DFT results

## NaCl-type NaI
revTPSS results
lattice constant a: 6.498 Å
experiment: a = 6.433 Å (cubic)

## gamma-AlTi (P4/mmm, no. 123)
DFT (PBEsol) results
lattice constant a: 2.796 Å
lattice constant c: 4.036 Å
experiment: AlTi (tetragonal P4/mmm): a = 2.826, c = 4.074 Å (phase in multiphase Dy-doped Ti-Al alloy, XRD Rietveld refinement)

## AlB2-type VB2 (P6/mmm)
PBE0 results
lattice constant a: 2.975 Å
lattice constant c: 2.976 Å
experiment: a = 2.998, c = 3.055 Å (C32 (AlB2 type))

## α-Dy
DFT (PBEsol) results
lattice constant a: 3.540 Å
lattice constant c: 5.533 Å
experiment: a = 3.578, c = 5.648 Å (hcp, X-ray diffraction)

## Ba2CoWO6 (Fm-3m)
BLYP results
lattice constant a: 8.268 Å
experiment: a = 8.103 Å (diffraction)

## yttrium aluminum garnet (Al₅Y₃O₁₂)
vdW-DF3-opt2 results
lattice constant a: 12.036 Å
experiment: a = 12.01 Å

## BaMnF4 (Cmc21)
optB86b-vdW results
lattice constant a: 4.261 Å
lattice constant b: 15.012 Å
lattice constant c: 5.920 Å
experiment: a = 4.237, b = 15.17, c = 6.021 Å (296 K, diffraction, on the paper's own axes)

## Co2MnGe (Fm-3m)
HSE06 hybrid DFT results
lattice constant a: 5.874 Å
experiment: a = 5.748 Å (300 K, synchrotron anomalous X-ray powder diffraction)

## USi₃ (Pm3̄m, no. 221)
vdW-DF2 results
lattice constant a: 4.163 Å
experiment: a = 4.035 Å (Cu3Au type)

## CrB-type PdZr
rVV10 results
lattice constant a: 3.380 Å
lattice constant b: 10.477 Å
lattice constant c: 4.433 Å

## Ag₂Y (I4/mmm, no. 139)
vdW-DF-cx results
lattice constant a: 3.682 Å
lattice constant c: 9.123 Å
experiment: a = 3.701, c = 9.201 Å (MoSi2 type)

## SrHI₃O₉ (P2₁/c, no. 14)
r²SCAN0 results
lattice constant a: 7.032 Å
lattice constant b: 16.032 Å
lattice constant c: 7.361 Å
cell angle β: 93.08 degrees

## SrMg3SiN4 (I41/a)
rev-vdW-DF2 results
lattice constant a: 11.564 Å
lattice constant c: 13.564 Å
experiment: a = 11.495, c = 13.512 Å (293 K, diffraction)

## PtLa (Cmcm, no. 63)
optB88-vdW results
lattice constant a: 3.978 Å
lattice constant b: 11.192 Å
lattice constant c: 4.573 Å
experiment: a = 3.974, b = 11.037, c = 4.558 Å (on the paper's own axes)

## Tl₂SeO₄ (Pnma, no. 62)
HSEsol results
remark: it relaxed far from the starting structure
lattice constant a: 8.026 Å
lattice constant b: 5.787 Å
lattice constant c: 11.332 Å
experiment: a = 7.939, b = 6.084, c = 10.965 Å (diffraction, on the paper's own axes)

## Nd3Ga3Ge2O10S3 (P-62c)
vdW-DF3-opt2 results
lattice constant a: 10.060 Å
lattice constant c: 7.349 Å
experiment: a = 10.016, c = 7.337 Å (hexagonal, single crystal)